Simulation summary

formula; space group; system; theory; result; lab value
trigonal calcium phosphide (Ca3P2); P-3m1; -1% [11-20] uniaxial strain; PBEsol; "lattice constant a 4.686 Å; lattice constant c 6.703 Å; density 2.381 g/cm³; mean distance to the nearest neighbour 2.853 Å; shortest distance from Ca to its first shell of neighbours 2.796 Å; longest distance from Ca to its first shell of neighbours 3.509 Å"; unstrained Ca3P2 (tetragonal): density = 2.51 g/cm³ (288 K)
cubic CdS; F-43m; -; PBE; "lattice constant a 5.927 Å; density 4.610 g/cm³; mean distance to the nearest neighbour 2.566 Å; shortest distance from S to its first shell of neighbours 2.566 Å; longest distance from S to its first shell of neighbours 2.566 Å"; a = 5.82 Å (zincblende, synthetic), density = 4.83 g/cm³ (cubic, 298 K)
rhombohedral strontium aluminum zirconium oxide (SrAl2ZrO6); R32; under an applied pressure of 8 GPa; PBEsol; "lattice constant a 5.191 Å; lattice constant c 12.51 Å; density 5.609 g/cm³; mean distance to the nearest neighbour 1.929 Å; shortest distance from O to its first shell of neighbours 1.831 Å; longest distance from O to its first shell of neighbours 2.057 Å"; -
L21 Ni2MnGa; -; +4.5% (111) biaxial strain; PBEsol; "lattice constant a 5.847 Å; density 8.063 g/cm³; mean distance to the nearest neighbour 2.419 Å; shortest distance from Ga to its first shell of neighbours 2.415 Å; longest distance from Ga to its first shell of neighbours 2.570 Å; strain normal to the (111) plane -1.983 %"; "unstrained Ni2MnGa (L2_1 Heusler, Fm-3m): a = 5.82 Å (approximate, above martensitic transformation temperature, neutron diffraction); unstrained Ni2MnGa (L2_1, Fm-3m): density = 8.14 g/cm³ (powder, 295 K, X-ray density from cell with a = 5.825 A, X-ray diffraction)"
rhombohedral ordered Ga0.2Al0.8P0.4Sb0.6; R3m; -; PBEsol; "lattice constant a 4.154 Å; lattice constant c 51.01 Å; density 3.953 g/cm³; mean distance to the nearest neighbour 2.497 Å; shortest distance from P to its first shell of neighbours 2.374 Å; longest distance from P to its first shell of neighbours 2.488 Å"; -
spinel AlV2O4; Fd-3m; starting from the Fd-3m phase; r2SCAN; "lattice constant a 8.292 Å; density 4.494 g/cm³; mean distance to the nearest neighbour 1.871 Å; shortest distance from V to another atom 2.077 Å"; a = 8.192 Å (diffraction)
monoclinic Co-Pt-Pd-Ni compound CoPtPdNi; Pm; +0.5% (001) biaxial strain; PBEsol; "lattice constant a 5.348 Å; lattice constant b 2.673 Å; lattice constant c 7.651 Å; density 13.58 g/cm³; mean distance to the nearest neighbour 2.589 Å; shortest distance from Ni to its first shell of neighbours 2.581 Å"; -
orthorhombic H2O; C2221; -; PBE+D3(BJ); "lattice constant a 4.340 Å; lattice constant b 7.131 Å; lattice constant c 6.612 Å; density 1.170 g/cm³; mean distance to the nearest neighbour 1.082 Å; shortest distance from H to another atom 1.015 Å"; "a = 4.5, b = 7.8, c = 5.56 Å (diffraction, on the paper's own axes); H2O (ice I, P63/mmc): density = 0.9168 g/cm³ (273 K)"
tetragonal rubidium copper manganese fluoride (Rb4CuMnF8); I4/mcm; -; PBE+U; "lattice constant a 6.122 Å; lattice constant c 27.54 Å"; -
orthorhombic Ti-Ta-Ru-Al compound Ti2Ta2Ru5Al; Amm2; -1% [001] uniaxial strain; r2SCAN; "lattice constant a 3.112 Å; lattice constant b 4.385 Å; lattice constant c 21.59 Å; density 11.16 g/cm³; mean distance to the nearest neighbour 2.633 Å; shortest distance from Ru to its first shell of neighbours 2.599 Å"; -
hexagonal molybdenum rhenium sulfide (Mo3ReS8); P-6m2; -; PBE+D3(BJ); "lattice constant a 3.146 Å; lattice constant c 23.97 Å; density 5.904 g/cm³; mean distance to the nearest neighbour 2.398 Å; shortest distance from S to its first shell of neighbours 2.395 Å; longest distance from S to its first shell of neighbours 2.400 Å"; -
indium antimonide (InSb); -; -1% (111) biaxial strain; PBE; "lattice constant a 6.605 Å; density 5.455 g/cm³; mean distance to the nearest neighbour 2.857 Å; shortest distance from Sb to its first shell of neighbours 2.857 Å; longest distance from Sb to its first shell of neighbours 2.870 Å; strain normal to the (111) plane 0.578 %"; "unstrained InSb (F-43m): density = 5.78 g/cm³ (300 K); unstrained InSb (zincblende, F-43m): a = 6.479 Å"